Simulation summary

## GaBAsSb (No. 25)
DFT-PBEsol results
remark: without LO-TO splitting
highest optical phonon frequency at Γ: 561 1/cm

## AgLuS2 (No. 166)
PET-MAD-S 1.6 (machine-learned potential) results
remark: without LO-TO splitting
highest optical phonon frequency at Γ: 281 1/cm

## Janus SnSSe (No. 156), +0.75% biaxial strain in the (0001) plane
PET-MAD-S 1.6+D3(BJ) (machine-learned potential) results
remark: without LO-TO splitting
highest optical phonon frequency at Γ: 319 1/cm

## sodium arsenide (Na3As) (No. 225), -0.5% uniaxial strain along [110]
DFT-PBEsol results
remark: without LO-TO splitting
highest optical phonon frequency at Γ: 179 1/cm

## lithium oxide (Li2O) (No. 225), -1.6% biaxial strain in the (111) plane
DFT-PBEsol results
remark: without LO-TO splitting
highest optical phonon frequency at Γ: 553 1/cm
experimental value: unstrained Li2O (antifluorite, Fm-3m): highest zone-centre phonon = 520 cm⁻¹ (powder, Raman spectroscopy)

## SnCdO2, sheet
DFT-PBEsol results
remark: without LO-TO splitting
highest optical phonon frequency at Γ: 522 1/cm

## Co3Ni4Fe (P2/m)
EAM (force field) results
remark: without LO-TO splitting
highest optical phonon frequency at Γ: 318 1/cm

## Sb2STe2, sheet, +2.25% biaxial strain in its plane
DFT-PBEsol results
remark: without LO-TO splitting
highest optical phonon frequency at Γ: 213 1/cm

## cubic perovskite rubidium calcium chloride
DFT-PBE results
remark: without LO-TO splitting
highest optical phonon frequency at Γ: 253 1/cm

## cesium hafnium iodide (Cs2HfI6) (No. 225), +1% biaxial strain in the (110) plane
DFT (r2SCAN) results
remark: without LO-TO splitting
highest optical phonon frequency at Γ: 150 1/cm

## WGa4 (No. 71)
PET-OMat-S (machine-learned potential) results
remark: without LO-TO splitting
highest optical phonon frequency at Γ: 299 1/cm

## PtCoGeSi (Pm)
SevenNet-l3i5 (machine-learned potential) results
remark: without LO-TO splitting
highest optical phonon frequency at Γ: 351 1/cm

## magnesium phosphide (Mg3P2) (No. 164)
r²SCAN+D3(BJ) results
remark: without LO-TO splitting
highest optical phonon frequency at Γ: 356 1/cm

## titanium orthosilicate (TiSiO4) (No. 3)
DFT-PBEsol results
remark: without LO-TO splitting
highest optical phonon frequency at Γ: 1119 1/cm

## gamma-indium monoselenide, +2.25% uniaxial strain along [11-20]
PET-MAD-S 1.6+D3(BJ) (machine-learned potential) results
remark: without LO-TO splitting
highest optical phonon frequency at Γ: 230 1/cm
experimental value: unstrained InSe (gamma (layered), R3m): highest zone-centre phonon = 227 cm⁻¹ (Raman)

## zirconium silicate (ZrSiO4) (No. 216)
DFT-PBEsol results
remark: without LO-TO splitting
highest optical phonon frequency at Γ: 1049 1/cm
experimental value: ZrSiO4 (zircon, tetragonal, I41/amd): highest zone-centre phonon = 1008 cm⁻¹ (Raman spectroscopy)